First-principles data

| formula | symmetry | system | theory | remark | result | lab value |
|---|---|---|---|---|---|---|
| In₃Te | P4/mmm, No. 123 | - | r2SCAN | doubtful | density of states within about 0.2 eV of the Fermi energy 0.251 states/eV per atom | - |
| FrCuO | Cmcm | (100) surface, 6.1 Å film | MS0 | doubtful: it includes the strain energy of another functional's geometry | surface energy γ 0.16 J/m^2 | - |
| ordered K₀.₅Li₀.₅NbO₃ | R3, No. 146 | - | SevenNet-0 (machine-learned potential) | - | average volume per atom 15.7 A^3/atom | - |
| CoNbGe₂ | P4/nmm, No. 129 | - | r2SCAN+rVV10 | - | calculated VBM–CBM gap 0.00 eV | - |
| PtPd₃P(100) surface | C2/m, No. 12 | 10.9 Å thick | r2SCAN+SOC | - | density of states within about 0.2 eV of the Fermi energy 0.511 states/eV per atom | - |
| Hf3TaRh2 | P4/mmm | (110) surface, 6.9 Å film | r2SCAN | - | density of states within about 0.2 eV of the Fermi energy 0.771 states/eV per atom | - |
| wurtzite CdTe | P6₃mc, No. 186 | Pd substitutional on Cd (PdCd), 1 in every 18 substituted | r2SCAN+D3(BJ)-ATM | - | calculated maximum bandgap in the neighbourhood of the Fermi energy 0.828 eV; calculated occupied-unoccupied gap 0.000 eV | CdTe (wurtzite, P63mc): band gap 1.53 eV (nanostructure, micro-photoluminescence) |
| K4H3F | I4/mmm | neutral F vacancy, 32-atom cell | mBEEF | - | net spin magnetisation per cell 1 Bohr magnetons; maximum spin magnetic moment on a single atom 0.010 Bohr magnetons | - |